DFT results

AlAuZr [Amm2] by LDA -> density of states within about 0.4 eV of the Fermi energy 0.639 states/eV per atom
ZnPt$_2$TiLa [I$\bar{4}$m2], +0.75% (100) biaxial strain by PBEsol -> mean atomic volume 19 Å³ per atom
CdCaBaO$_3$ [Cmcm] by PBEsol (remark: without LO-TO splitting) -> top zone-centre optical mode 575 1/cm
InAl$_3$NP$_3$ [Cm] by PBE0 -> calculated band gap 2.1 eV
ordered V$_5$In$_{0.5}$Ga$_{0.5}$ [C2/m] by LDA (remark: doubtful: it includes the strain energy of another functional's geometry) -> ΔE$_f$ 0.0 eV atom⁻¹
Cr2Ge2STe3 [R3m] by optB88-vdW -> net magnetic moment μ 1.0 μ_B/atom
zinc-blende ZnTe, +1.5% (111) biaxial strain by PBEsol -> E$_{strained}$ − E$_{unstrained}$ 3.729 meV/atom, average in-plane normal stress (+ tensile, − compressive) 1.485 GPa
Mg4N2Se [Cmcm] by r²SCAN+rVV10 (remark: doubtful: it includes the strain energy of another functional's geometry) -> ΔE$_f$ -1.0 eV atom⁻¹
InCsCl$_2$ [C2/c] by PBEsol -> lowest zone-center optical phonon frequency (negative if imaginary) 28.12 1/cm, one-third of the trace of the high-frequency dielectric tensor 3.592, direction-averaged n(0) 1.895
lithium hexachlorohafnate [R$\bar{3}$] by HSE06+D3 -> mean atomic volume 23 Å³ per atom
Al$_2$Cu$_2$Te$_3$S [C2], constrained to the Cu$_2$Ga$_2$Te$_3$S lattice by HSE06 -> calculated minimum direct band gap 2.093 eV
zinc-blende BP [F-43m], -2.4% biaxial strain in the (111) plane by r²SCAN+D3(BJ) -> mean atomic volume 11 Å³ per atom; vs lab value: unstrained BP (F-43m): volume = 11.68 Å³/atom (diffraction)
PbAgCsF$_6$ [P312] by r2SCAN -> static dielectric constant ε$_0$ 6
SnRhBaGe$_2$ [I4mm] by WC -> density of states within about 0.2 eV of the Fermi energy 0.365 states/eV per atom
CaPtGe [P63/mmc] by vdW-DF-cx (remark: doubtful: it includes the strain energy of another functional's geometry) -> ΔE$_f$ -0.9 eV atom⁻¹
iridium dinitride [P2$_1$/c], uniaxially strained by +1.2% along [010] by PBEsol (remark: without LO-TO splitting) -> top zone-centre optical mode 877 1/cm